First-principles data

Experimentally, bulk Ni3 Sn1 (P63/mmc) has a band gap of 0 eV (metallic, no gap). The (100) face of Ni3 Sn1 (Pmmn) (d_slab = 8.6 Å) was studied in DFT-PBE, where its computed band gap equals 0.00 eV.

Experimentally, Ge1 Mg1 N2 (Pna21) has a band gap of 4.28 eV (film, optical transmittance). The (112̄0) face of Ge1 Mg1 N2 (R3m) (d_slab = 6.4 Å) was studied in HSE06@PBE, where its computed band gap equals 2.17 eV.

Within HSE06@PBE, In2GaAlN4 (P3m1) is found to have a computed band gap of 1.55 eV.

As measured, HfSe2 (P-3m1) has a band gap of 1.1 eV. 1T-HfSe₂ was studied in DFT-PBEsol, where its computed band gap equals 0.23 eV.